Computed values

We ran HSE06 hybrid DFT on WSb2O6 [P21] and found that its computed bandgap is 2.71 eV. Measurements on WSb2O6 (P-1) find a band gap of 2.42 eV (nanostructure, UV-vis absorption edge of a suspension).

When TlPdIO6 [P312] is calculated with r2SCAN with spin–orbit coupling, the energy separation of the spin-split valence bands is 0.00 meV and the spin splitting ΔCB is 50 meV.

We ran r2SCAN meta-GGA on intermetallic ZrAgAuZn [F-43m] and found that its N(EF) including spin-orbit coupling is 0.35 per eV per atom.

When TiBi [P4/nmm] is calculated with r2SCAN+rVV10, the Ti 3d partial density of states at the Fermi level per eV per Ti atom is 0.94, the Bi 6s partial density of states at the Fermi level per eV per Bi atom is 0.027 and the Bi 6p partial density of states at the Fermi level per eV per Bi atom is 0.33.

We ran r2SCAN shifted to the HSE06 gap on RbCa₂IO₆ [Pnnm] and found that its refractive index at 589 nm for light polarized along a is 1.79, its RI at 589 nm (along b) is 1.78 and its refractive index nc at 589 nm is 1.77.

When the calcium yttrium copper germanide CaYCu₂Ge₂ [P-3m1] is calculated with r2SCAN meta-GGA, the real dielectric function ε1(633 nm) is -7.6 and the optical dielectric constant (imaginary part, 633 nm) is 16.

We ran r2SCAN+U on the silver lead neptunium bromide Ag₂PbNpBr₈ [P-1] and found that its principal component of the electric field gradient at the silver site is -6.50 ×10²¹ V/m², its silver electric field gradient (EFG) asymmetry parameter is 0.62, its principal component of the electric field gradient at the lead site is -19.4 ×10²¹ V/m² and its lead electric field gradient (EFG) asymmetry parameter is 0.70.

We ran r2SCAN+rVV10 on Tl3CeAc2Se6 [C2/m] and found that its electron band mass is 12.00 m_e.

We ran r2SCAN meta-GGA on V6GeSi [Pm-3] and found that its real dielectric function ε1(633 nm) is 2.7 and its optical dielectric constant (imaginary part, 633 nm) is 32.

When intermetallic Mn₂PtAu₆ [C2/m] is calculated with r2SCAN meta-GGA, the net magnetic moment μ is 0.00 μB/atom.

When La2Au5Al8Si2 [Cmmm] is calculated with r2SCAN meta-GGA, the N(EF) including spin-orbit coupling is 0.33 per eV per atom.

When K(O₂)₄ [P1] is calculated with r2SCAN meta-GGA, the average atomic basin volume of potassium from Bader analysis is 20.1 Å³ and the average atomic basin volume of oxygen from Bader analysis is 14.7 Å³.

We ran r2SCAN meta-GGA on FrClF₄ [C2/c] and found that its effective mass mn* for electrons 5° away from the a axis is 5.0 m_e, its effective mass of electrons along the crystallographic b axis is 9.9 m_e and its me* at 5° from the ab-plane normal is 17 m_e.

We ran r2SCAN meta-GGA on intermetallic Ta₃WMn₄ [Pmmm] and found that its compression modulus is 268 GPa.

When C₁₂H₂₀N₂O₆ [P-1] is calculated with r2SCAN+rVV10, the band-gap shift per unit pressure is -68.4 meV/GPa, the computed V(dE_g/dV) is 0.93 eV, the computed dE_g^dir/d ln V is 0.69 eV and the inverse volume compressibility is 13.5 GPa.

We ran HSE06 hybrid DFT on the protactinium sulfide Pa₂S₅ [C2/c] and found that its computed bandgap is 1.05 eV.

When C6H8BrNO [P21/c] is calculated with r2SCAN+rVV10, the H–O nearest-neighbor distance is 0.99 Å, the H–N nearest-neighbor distance is 1.04 Å, the C–H nearest-neighbor distance is 1.08 Å, the C–O nearest-neighbor distance is 1.36 Å, the nearest-neighbour spacing d(C–C) is 1.38 Å and the H–Br nearest-neighbor distance is 2.19 Å.

When Ca₂La₃Si₃O₁₃ [P6₃/m] is calculated with r2SCAN meta-GGA, the net magnetic moment μ is 0.05 μB/atom.

When Ti2V3Mo4 [P-3m1] is calculated with r2SCAN meta-GGA, the principal component of the electric field gradient at the titanium site is 0.47 ×10²¹ V/m², the titanium electric field gradient (EFG) asymmetry parameter is 0.00, the magnitude of e²qQ/h at the Ti site is 2.83 MHz and the highest pure quadrupole resonance frequency of titanium is 0.607 MHz.

We ran r2SCAN meta-GGA on MgPd6As4 [P-6m2] and found that its real dielectric function ε1(633 nm) is -4.9 and its optical dielectric constant (imaginary part, 633 nm) is 16.

When the lanthanum aluminum germanide LaAlGe₂ [P-3m1] is calculated with r2SCAN meta-GGA, the compression modulus is 71 GPa.

We ran r2SCAN meta-GGA on Au12In5Ga2 [C2/m] and found that its Ga 4s orbital occupancy per atom is 1.3, its mean energy of the filled gallium 4s states measured from the Fermi level is -7.15 eV, its Ga 4p orbital occupancy per atom is 2.5 and its mean energy of the filled gallium 4p states measured from the Fermi level is -4.25 eV.

We ran HSE06 hybrid DFT on GdBiO₂I₂ [P4mm] and found that its computed direct band gap is 3.05 eV and its computed SOC-corrected band gap is 2.08 eV.

When C14H12Cl2OS [P1] is calculated with r2SCAN+rVV10, the m*_DOS (electrons) is 11 m_e, the effective density of states for electrons at T = 300 K is 9.1e+20 cm^-3, the ΔE to next CB is 0.18 eV, the hole mass is 15 m_e, the hole density-of-states effective mass is 9.3 m_e and the NV (300 K) is 7.1e+20 cm^-3.